formula; space group; system; theory; remark; result; experiment
La3Ag; P4/mmm; -; WC; -; "density of states within about 0.2 eV of the Fermi energy 1.453 states/eV per atom; average Fermi velocity 2.942 10⁵ m/s"; -
CaZnGe; P4/nmm, No. 129; -; PBEsol; -; "polycrystalline transverse sound velocity 2.816 km s⁻¹; Debye temperature from elastic constants 339.7 K"; -
Au2MgSiTe4; I-4; -; TASK; -; theoretical smallest direct gap 0.926 eV; -
NbCo4Al; F-43m; -1.5% uniaxial strain along [001]; WC; -; density of states within about 0.2 eV of the Fermi energy 1.236 states/eV per atom; -
YIn3; I4/mmm, No. 139; -; mBEEF; -; volume 25 A^3/atom; YIn3 (Pm-3m): volume 24.33 Å³/atom (diffraction)
ScSe2; C2/m, No. 12; -; BEEF-vdW; -; density of states within about 0.4 eV of the Fermi energy 0.349 states/eV per atom; -
NiAg2In4; R-3m, No. 166; -; PBEsol; -; lowest optical phonon frequency at Γ (imaginary shown as negative) 65.36 cm⁻¹; -
BaSrPdPtH8; Cm; -; PBEsol; -; ε(0) 13; -
CsRbHOI; Cm; -; SCAN0; doubtful: the cells may differ in a second way, such as a distortion that only some of them made, so their differences needn't come from the stated change; theoretical band gap 5.7 eV; -
BaCaOSe; P6_3mc, No. 186; -; HSE06; -; "c13 35.74 GPa; c33 64.51 GPa; c44 23.95 GPa; Poisson's ratio (Voigt–Reuss–Hill average) 0.318; isotropic aggregate V_P 4.161 km s⁻¹; polycrystalline transverse sound velocity 2.149 km s⁻¹"; -
Mg2AgAlSe4; I-42m, No. 121; -; PBEsol; -; "lowest optical phonon frequency at Γ (imaginary shown as negative) 42.50 cm⁻¹; orientationally averaged electronic relative permittivity ε_r,∞ 5.849; directionally averaged long-wavelength refractive index 2.418; n_e − n_o -0.064"; -
NaLaRuH6; F-43m, No. 216; -; LDA; -; "orientationally averaged electronic relative permittivity ε_r,∞ 5.542; directionally averaged long-wavelength refractive index 2.354; n_e − n_o 0.000"; -
Ti4SiO; P2/m, No. 10; -; PBEsol; -; density of states within about 0.2 eV of the Fermi energy 0.951 states/eV per atom; -
epsilon-FeSi; P2_13, No. 198; -; PBEsol; -; "lowest optical phonon frequency at Γ (imaginary shown as negative) 212.6 cm⁻¹; orientation-averaged phonon thermal conductivity at 300 K 23.35 W m⁻¹ K⁻¹; mean phonon thermal conductivity κ_ph at 300 K, excluding phonon-isotope scattering 23.89 W m⁻¹ K⁻¹"; thermal conductivity 10.13 W/(m K) (293 K)
CaYZn2Ga4; Amm2, No. 38; in the unit cell of CaYAu2Ga4; r2SCAN; -; density of states within about 0.2 eV of the Fermi energy 0.326 states/eV per atom; -
AlInTeS5; P1, No. 1; -; PBEsol; -; "lowest optical phonon frequency at Γ (imaginary shown as negative) 45.19 cm⁻¹; orientationally averaged electronic relative permittivity ε_r,∞ 7.420; directionally averaged long-wavelength refractive index 2.724"; -